PBEsol run on germanium(II) sulfide, 2D sheet finished: valence band maximum below the vacuum level = 4.55 eV
r²SCAN+D3(BJ) run on monoclinic HfTiS2Se2 in #10, 2D sheet, number of layers: 1 finished: valence band maximum below the vacuum level = 5.78 eV
r²SCAN run on hexagonal tungsten(IV) sulfide in #194, 2D sheet, number of layers: 2 finished: valence band maximum below the vacuum level = 5.45 eV; vs measured: WS2 (R3m): ionisation energy 5.74 eV (film, 1 layer)
HSE06@PBE run on anatase-type zirconium(IV) oxide(110) surface, t_film = 7.0 Å finished: valence band maximum below the vacuum level = 7.06 eV
PBEsol run on Hf2ZrS6, 2D sheet finished: valence band maximum below the vacuum level = 6.33 eV
r²SCAN run on monoclinic CdBiS2Br(010) surface in #12, t_film = 6.0 Å finished: valence band maximum below the vacuum level = 5.86 eV
TPSS run on orthorhombic In2Ga2AlP5(010) surface in #44, t_film = 7.9 Å finished: valence band maximum below the vacuum level = 5.28 eV
rSCAN run on Ga3AsSb2 in I-4m2, (100) surface, 4.2 Å film finished: valence band maximum below the vacuum level = 5.04 eV
LDA run on trigonal HgZnSe2(11-20) surface in #156, t_film = 6.3 Å finished: valence band maximum below the vacuum level = 5.98 eV
r²SCAN+rVV10 run on monoclinic chromous bromide in #12, 2D sheet, number of layers: 4 (remark: not the ground state) finished: valence band maximum below the vacuum level = 5.25 eV
PBEsol run on baddeleyite titanium(IV) oxide(010) surface, t_film = 4.9 Å finished: valence band maximum below the vacuum level = 6.69 eV; vs measured: TiO2 (anatase, I41/amd): ionisation energy 7.3 eV (valence band maximum relative to vacuum)
PBEsol run on monoclinic GeSi2(100) surface in #12, H-capped slab of thickness 17.5 Å finished: valence band maximum below the vacuum level = 4.48 eV
PBEsol+D3 run on 2H-gallium(III) antimonide(11-20) surface, t_film = 4.3 Å finished: valence band maximum below the vacuum level = 5.01 eV; vs measured: GaSb (F-43m): ionisation energy 4.76 eV
PBE run on lithium gallium diselenide, film, in (11-20) orientation,, ca. 8 Å thick, in the ordered crystal's own setting, outermost Se sites occupied by S finished: valence band maximum below the vacuum level = 5.77 eV
HSE06@PBE run on orthorhombic SnSiO4(100) surface in #31, t_film = 5.9 Å finished: valence band maximum below the vacuum level = 8.90 eV
r²SCAN+D3(BJ) run on monoclinic AsP in #5, 2D sheet, number of layers: 1 finished: valence band maximum below the vacuum level = 4.75 eV
RPBE run on rhombohedral SnGe3(11-20) surface in #160, H-capped slab of thickness 8.3 Å finished: valence band maximum below the vacuum level = 4.41 eV
HSE06@PBE run on scheelite-type lead molybdenum oxide(001) surface, t_film = 6.2 Å finished: valence band maximum below the vacuum level = 8.11 eV
PBEsol run on cubic TlAs(110) surface in #216, t_film = 6.7 Å finished: valence band maximum below the vacuum level = 4.66 eV
HSE06 run on 2H-stannic sulfide in #164, 2D sheet, number of layers: 3 finished: valence band maximum below the vacuum level = 7.25 eV; vs measured: SnS2 (P-3m1): ionisation energy 6.44 eV (single crystal, 300 K, slight surface contamination, possible band bending, XPS)
HSE06@PBE run on orthorhombic WMoSe4 in #59, 2D sheet, number of layers: 1 finished: valence band maximum below the vacuum level = 5.32 eV
PBE run on trigonal Al2BAs3(11-20) surface in #156, t_film = 3.8 Å finished: valence band maximum below the vacuum level = 5.47 eV
WC run on trigonal HfSiC2(11-20) surface in #156, t_film = 5.0 Å finished: valence band maximum below the vacuum level = 3.69 eV
HSE06@PBE run on rhombohedral BiSbTe3 in #160, 2D sheet, number of layers: 3 (remark: doubtful) finished: valence band maximum below the vacuum level = 4.74 eV
PBE run on Al5GaSe6, 2D sheet (remark: doubtful) finished: valence band maximum below the vacuum level = 5.72 eV
HSE06@PBE run on alpha-MgCl2 in R-3m, sheet, 2 layers finished: valence band maximum below the vacuum level = 9.18 eV
PBE+D3(BJ) run on hexagonal gallium monosulfide in #186, 2D sheet, number of layers: 3 finished: valence band maximum below the vacuum level = 5.78 eV; vs measured: GaS (P63/mmc): ionisation energy 6.5 eV (ultraviolet photoemission in ultrahigh vacuum)
r²SCAN+D3(BJ) run on trigonal In2GaAs3(11-20) surface in #156, t_film = 6.4 Å finished: valence band maximum below the vacuum level = 5.20 eV
LDA run on hafnium zirconate, film, in (001) orientation,, thickness ≈ 8 Å, indexed as {101} in the underlying tetragonal cell, Se substituted for the outermost O finished: valence band maximum below the vacuum level = 6.65 eV
HSE06 run on alpha-germanium(001) surface, H-capped slab of thickness 5.8 Å finished: valence band maximum below the vacuum level = 5.57 eV
HSE06@PBE run on NaCl-type magnesium selenide(001) surface, t_film = 10.9 Å finished: valence band maximum below the vacuum level = 5.92 eV
HSEsol run on β-Si3N4 in P63/m, (0001) surface, 4.4 Å film finished: valence band maximum below the vacuum level = 6.68 eV